DFT results

We ran r²SCAN on WMo2Ru5 [Fmm2] and found that its length of lattice vector a is 5.527 Å, its cell length b is 8.808 Å, its cell parameter along the c axis is 9.412 Å, its theoretical density is 12.77 g cm⁻³ and its mean NN distance is 2.634 Å. We ran r²SCAN on Cd6SSe4Te [P3m1] and found that its length of lattice vector a is 4.360 Å, its cell parameter along the c axis is 21.33 Å, its theoretical density is 5.438 g cm⁻³ and its mean NN distance is 2.646 Å. When CuNb2 [Fmmm] is calculated with GGA-PBEsol, the length of lattice vector a is 3.460 Å, the cell length b is 4.121 Å, the cell parameter along the c axis is 13.04 Å, the theoretical density is 8.905 g cm⁻³ and the mean NN distance is 2.690 Å. When AuCs2As [Cmcm] (at 8 GPa) is calculated with r²SCAN, the length of lattice vector a is 10.32 Å, the cell length b is 7.506 Å, the cell parameter along the c axis is 5.968 Å, the theoretical density is 7.723 g cm⁻³, the mean NN distance is 2.946 Å and the shortest bond length from As to its first coordination sphere is 2.471 Å. We ran r²SCAN on ordered In0.8Al0.2P [Imm2] and found that its length of lattice vector a is 4.112 Å, its cell length b is 20.58 Å, its cell parameter along the c axis is 5.814 Å, its theoretical density is 4.329 g cm⁻³, its mean NN distance is 2.480 Å and its average distance from P to its 4 nearest neighbors is 2.520 Å. When K2Ca2SbBi [P4mm] is calculated with r²SCAN, the length of lattice vector a is 5.360 Å, the cell parameter along the c axis is 8.345 Å, the theoretical density is 3.388 g cm⁻³ and the mean NN distance is 3.304 Å. When rhombohedral tetraaluminium tricarbide [R-3m] (-3% uniaxial strain along [1-100]) is calculated with r²SCAN, the length of lattice vector a is 3.269 Å, the cell parameter along the c axis is 24.99 Å, the theoretical density is 3.040 g cm⁻³, the mean NN distance is 1.946 Å, the shortest bond length from C to its first coordination sphere is 1.914 Å and the longest C–neighbour distance in the first coordination sphere is 2.176 Å. Experimentally, unstrained Al4C3 (hexagonal, R-3m) has a density of 2.95 g/cm³ (298 K). Experimentally, unstrained Al4C3 (rhombohedral, R-3m) has a = 3.325, c = 24.94 Å. We ran r²SCAN on CsSiS3 [P-1] (-0.75% uniaxial strain along [100]) and found that its length of lattice vector a is 6.167 Å, its cell length b is 7.033 Å, its cell parameter along the c axis is 7.812 Å, its theoretical density is 3.016 g cm⁻³, its mean NN distance is 2.421 Å and its shortest bond length from S to its first coordination sphere is 2.144 Å. We ran r²SCAN on ZrKF5 [Immm] and found that its length of lattice vector a is 4.188 Å, its cell length b is 7.417 Å, its cell parameter along the c axis is 9.117 Å, its theoretical density is 2.642 g cm⁻³ and its mean NN distance is 2.084 Å. When MnTe [Cmc21] (+1.2% biaxial strain in the (100) plane) is calculated with GGA-PBEsol, the length of lattice vector a is 4.318 Å, the cell length b is 7.461 Å, the cell parameter along the c axis is 7.271 Å, the theoretical density is 5.176 g cm⁻³, the mean NN distance is 2.662 Å and the shortest bond length from Te to its first coordination sphere is 2.662 Å. Experimentally, unstrained MnTe (α, NiAs type, P63/mmc) has a density of 6.08 g/cm³ (293 K, X-ray unit cell volume). We ran r²SCAN on strontium fluorotitanate [R-3] and found that its length of lattice vector a is 6.061 Å, its cell parameter along the c axis is 14.85 Å, its theoretical density is 2.631 g cm⁻³ and its mean NN distance is 1.939 Å. We ran r²SCAN on 8H-carborundum and found that its length of lattice vector a is 3.079 Å, its cell parameter along the c axis is 20.14 Å, its theoretical density is 3.222 g cm⁻³, its mean NN distance is 1.885 Å, its shortest bond length from Si to its first coordination sphere is 1.885 Å and its longest Si–neighbour distance in the first coordination sphere is 1.893 Å. Experimentally, it has a = 3.079, c = 20.147 Å (8H, 300 K). Experimentally, SiC (moissanite (hexagonal), P63mc) has a density of 3.2 g/cm³. When GaZnVHf [F222] is calculated with r²SCAN, the length of lattice vector a is 5.633 Å, the cell length b is 5.638 Å, the cell parameter along the c axis is 7.905 Å, the theoretical density is 9.645 g cm⁻³, the mean NN distance is 2.806 Å and the average distance from V to its 12 nearest neighbors is 2.810 Å. We ran r²SCAN on La2HfO5 [C2/c] (remark: doubtful: two programs disagree under PBEsol) and found that its length of lattice vector a is 11.72 Å. When Al3Ir3TiHf2Mg3 [Imm2] (-0.75% biaxial strain in the (001) plane) is calculated with r²SCAN, the length of lattice vector a is 4.444 Å, the cell length b is 13.32 Å, the cell parameter along the c axis is 6.403 Å, the theoretical density is 9.947 g cm⁻³, the mean NN distance is 2.692 Å and the shortest bond length from Al to its first coordination sphere is 2.701 Å. We ran r²SCAN on AlMo2 [Fmmm] and found that its length of lattice vector a is 3.188 Å, its cell length b is 4.448 Å, its cell parameter along the c axis is 13.01 Å, its theoretical density is 7.884 g cm⁻³ and its mean NN distance is 2.686 Å. We ran r²SCAN on SrSc2O4 [Cmcm] and found that its length of lattice vector a is 3.179 Å, its cell length b is 10.45 Å, its cell parameter along the c axis is 10.60 Å, its theoretical density is 4.557 g cm⁻³ and its mean NN distance is 2.145 Å. Measurements on SrSc2O4 (Pnma) find a density of 4.59 g/cm³. We ran r2SCAN+D3(BJ) on V3S2 [I4/mmm] (at 1.5 GPa) and found that its length of lattice vector a is 3.067 Å, its cell parameter along the c axis is 14.85 Å, its theoretical density is 5.161 g cm⁻³, its mean NN distance is 2.384 Å, its shortest bond length from S to its first coordination sphere is 2.372 Å and its longest S–neighbour distance in the first coordination sphere is 2.430 Å. We ran r²SCAN on ZnMoO4 [P21/c] (-0.5% biaxial strain in the (001) plane) and found that its length of lattice vector a is 5.980 Å, its cell length b is 10.19 Å, its mean NN distance is 1.785 Å, its shortest bond length from Mo to its first coordination sphere is 1.760 Å and its longest Mo–neighbour distance in the first coordination sphere is 1.761 Å. We ran r²SCAN on RhNiMg4 [Cmmm] (-1% biaxial strain in the (010) plane) and found that its length of lattice vector a is 4.314 Å, its cell length b is 10.50 Å, its cell parameter along the c axis is 4.382 Å, its theoretical density is 4.329 g cm⁻³, its mean NN distance is 2.623 Å and its shortest bond length from Rh to its first coordination sphere is 2.628 Å. We ran r²SCAN on Mg4GeSe5 [I4/m] (+0.5% biaxial strain in the (001) plane) and found that its length of lattice vector a is 8.766 Å, its cell parameter along the c axis is 5.495 Å, its theoretical density is 4.442 g cm⁻³, its mean NN distance is 2.741 Å, its shortest bond length from Se to its first coordination sphere is 2.739 Å and its longest Se–neighbour distance in the first coordination sphere is 2.819 Å. When MgCu2HfTe4 [I-42m] (-2% biaxial strain in the (001) plane) is calculated with r²SCAN, the length of lattice vector a is 6.107 Å, the cell parameter along the c axis is 12.63 Å, the theoretical density is 5.927 g cm⁻³, the mean NN distance is 2.635 Å, the shortest bond length from Hf to its first coordination sphere is 2.738 Å and the longest Hf–neighbour distance in the first coordination sphere is 2.738 Å. When beta-dialuminium titanium pentaoxide is calculated with r²SCAN, the length of lattice vector a is 3.592 Å, the cell length b is 9.347 Å, the cell parameter along the c axis is 9.671 Å, the theoretical density is 3.720 g cm⁻³ and the mean NN distance is 1.849 Å. Experimentally, it has a = 3.6 Å (pseudobrookite, Cmcm setting, single-crystal X-ray diffraction, on the paper's own axes) and a density of 3.702 g/cm³. We ran r²SCAN on La2STeH2 [P-3m1] and found that its length of lattice vector a is 4.154 Å, its cell parameter along the c axis is 8.229 Å, its theoretical density is 5.934 g cm⁻³, its mean NN distance is 2.650 Å and its average distance from Te to its 12 nearest neighbors is 3.278 Å.